Task: estimate the HISS result for WMoIrCo (space group #47) (-1.2% equibiaxial strain in (001)).
Answer: volume 13.4 Å³/atom

Measurements on LaCuOS (P4/nmm) at ambient pressure find a volume of 17.00 Å³/atom (diffraction).
Q: What does r2SCAN+SOC give for LaCuOS (space group #129) (under 5 GPa pressure)?
A: The volume is 16.1 Å³/atom.

As measured, BaSn2S3 (P21/m) has a volume of 26.70 Å³/atom (diffraction).
Task: estimate the PET-OMAD-S (machine-learned potential) result for BaSn2S3 (space group I4/mmm).
Answer: volume 26.8 Å³/atom

Q: What does MACE-MPA-0+D3(BJ) (machine-learned potential) give for BaSrTlTaO₆ (space group #216)?
A: The volume is 15.0 Å³/atom.

When unstrained MgTe (P63mc) is measured, the volume is 32.42 Å³/atom (diffraction).
Task: estimate the r2SCAN+D3(BJ)-ATM result for NiAs-type MgTe (space group P63/mmc) (+1% biaxial strain in the (0001) plane).
Answer: volume 26.3 Å³/atom

Task: estimate the EAM (force field) result for NiAu (space group #129) (remark: doubtful: it relaxed to a cell whose proportions differ from the given one's by over 8%).
Answer: volume 14.0 Å³/atom

Task: estimate the DFT (PBEsol) result for CaPbSO₆ (space group #149).
Answer: volume 12.3 Å³/atom

Q: What does SOGGA give for Nb₃C₂ (space group #127)?
A: The volume is 11.7 Å³/atom.